Calculated properties

Q: What does r2SCAN give for Cd5HgS4Se2 (P3m1)?
A: The formation energy is -0.68 eV/atom.

Q: What does r2SCAN give for a sheet of MoReSe4 (+1% uniaxial strain along a shortest lattice vector)?
A: The lattice constant a is 3.294 Å, the lattice constant b is 5.788 Å, the mean distance to the nearest neighbour is 2.510 Å, the height between the outermost atoms is 3.479 Å, the shortest distance from Se to its first shell of neighbours is 2.487 Å and the longest distance from Se to its first shell of neighbours is 2.593 Å.

Task: estimate the HSE06 result for PdAu5Ni4 (Cmmm).
Answer: density of states within about 0.2 eV of the Fermi level 0.222 states/eV per atom, spin polarisation near the Fermi level -10.73 % and largest spin moment on one atom 1.029 μB

Task: estimate the PBEsol result for LiNbRhIn (F-43m).
Answer: lowest optical phonon at the zone centre (negative if imaginary) 180.9 cm⁻¹ and birefringence (extraordinary less ordinary index) 0.000

Q: What does r2SCAN-L give for Mn3B4 (Immm) ((100) plane strained biaxially by -2.4%)?
A: The magnetic moment is 0.78 μB/atom.

Task: estimate the PET-MAD-S 1.6 (machine-learned potential) result for TlInCuCl2Br2 (I4mm) (remark: doubtful: it relaxed to a cell whose proportions differ from the given one's by over 8%).
Answer: volume 26.9 Å³/atom

Q: What does r2SCAN give for Ti6GaSn (Pmm2)?
A: The density is 5.775 g/cm³, the mean distance to the nearest neighbour is 2.768 Å, the lattice constant a is 4.696 Å, the lattice constant b is 5.596 Å, the lattice constant c is 5.204 Å and the mean distance from the Ga site to its 12 nearest neighbours is 2.878 Å.

Q: What does r2SCAN+rVV10 give for C6H10N4O (P-1) (at 0.5 GPa)?
A: The electron effective mass is 2.51 m_e.

Task: estimate the HSE06 result for zinc-blende CdS (F-43m) (+1.5% shear strain between [110] and [001]).
Answer: calculated band gap 2.07 eV
Experiment gives unstrained CdS (sphalerite, F-43m) a band gap of 2.4 eV.

Q: What does r2SCAN give for D019 Ni3In?
A: The formation energy is -0.06 eV/atom.
As measured, it has a formation enthalpy of -47.1 kJ/mol (at 298 K).

Task: estimate the r2SCAN result for YPd5Se (P4/mmm) (uniaxial [001] strain of +3%, laterally clamped).
Answer: energy relative to the unstrained cell 7.608 meV/atom and uniaxial stress, positive in tension 4.588 GPa

Task: estimate the evGW0@r2SCAN result for CaLa2SnO6 (R-3).
Answer: calculated smallest direct gap 7.021 eV

Q: What does SevenNet-0 (machine-learned potential) give for Ag4Bi3SbO4S4 (I4mm)?
A: The formation energy is -0.63 eV/atom.

Task: estimate the PET-OMat-S (machine-learned potential) result for Co2NiCu2 (C2/m) (-1% uniaxial deformation along [010]).
Answer: energy relative to the unstrained cell 0.715 meV/atom and uniaxial stress, positive in tension -2.080 GPa

Task: estimate the PET-MAD-S 1.6 (machine-learned potential) result for Rb2NaCoH6 (P-3m1) (strained +3.6% in shear between [0001] and [1-100]).
Answer: energy relative to the unstrained cell 0.301 meV/atom and shear stress 0.191 GPa

Task: estimate the MACE-MPA-0 (machine-learned potential) result for VS (I41md) (fixed NbS cell).
Answer: elastic constant C44 29.55 GPa, Poisson's ratio (Hill average) 0.072, longitudinal speed of sound in a polycrystal 4.344 km/s, transverse speed of sound in a polycrystal 2.949 km/s and elastic Debye temperature 383.9 K

Q: What does PET-MAD-S 1.6 (machine-learned potential) give for CsLiHgF6 (P-31m)?
A: The formation energy is -1.80 eV/atom.

Q: What does PBEsol give for Mn3Pd4In (I4/mmm) (at 4 GPa) (remark: not the ground state)?
A: The volume is 14.6 Å³/atom.

Q: What does PBEsol+DMFT give for Ta2Mo3C2N3 (P3m1)?
A: The largest lasting moment of a d shell in the paramagnet is 0.056 μB, the largest instantaneous moment of a d shell is 1.706 μB and the mass enhancement of the quasiparticles is 1.071.

Task: estimate the AM05 result for Ni6InSn2 (C2/m).
Answer: density of states within about 0.2 eV of the Fermi level 0.731 states/eV per atom

Q: What does HLE17 give for CrAlF6 (P4/mmm) (P4/mmm configuration, 33% heteroatomic pairs)?
A: The magnetic moment is 0.37 μB/atom.

Task: estimate the PET-MAD-S 1.6 (machine-learned potential) result for In6AlP2Sb5 (R3m).
Answer: elastic constant C44 20.75 GPa, Poisson's ratio (Hill average) 0.301, Vickers hardness (empirical estimate) 3.376 GPa, longitudinal speed of sound in a polycrystal 3.866 km/s, transverse speed of sound in a polycrystal 2.062 km/s and elastic Debye temperature 217.7 K

Task: estimate the PBEsol result for In4SSe5 (C2/m).
Answer: density of states within about 0.2 eV of the Fermi level 0.104 states/eV per atom

Task: estimate the r2SCAN result for ScZrBi (I4/mmm) ((110) plane strained biaxially by -3%).
Answer: strain normal to the (110) plane 2.205 %

Q: What does r2SCAN give for AgZn5 (I4/mcm)?
A: The density of states within about 0.4 eV of the Fermi level is 0.259 states/eV per atom.

Q: What does RS-DDH give for SnGeSi4N8 (I-4)?
A: The calculated band gap is 4.47 eV.

Q: What does DD-r2SCANH give for AlHfTaO6 (P42nm)?
A: The calculated smallest direct gap is 5.154 eV.

Q: What does PET-OMat-S (machine-learned potential) give for double perovskite Cs2NaTbCl6?
A: The volume is 32.6 Å³/atom.

Task: estimate the r2SCAN result for hexagonal CaH2 (P63/mmc starting geometry).
Answer: calculated smallest direct gap 2.825 eV

Q: What does r2SCAN+SOC give for fluorite-type PtSn2 (Fm-3m)?
A: The density of states within about 0.2 eV of the Fermi level is 0.314 states/eV per atom and the mean Fermi velocity is 8.593 10⁵ m/s.

Task: estimate the PBEsol+D3(BJ) result for Hg3STe2 (C2) (C2 configuration, 38% heteroatomic pairs) (remark: doubtful: it relaxed to a cell whose proportions differ from the given one's by over 8%).
Answer: volume 25.5 Å³/atom

Task: estimate the rev-vdW-DF2 result for CoNiCl6 (R-3m).
Answer: volume 21.1 Å³/atom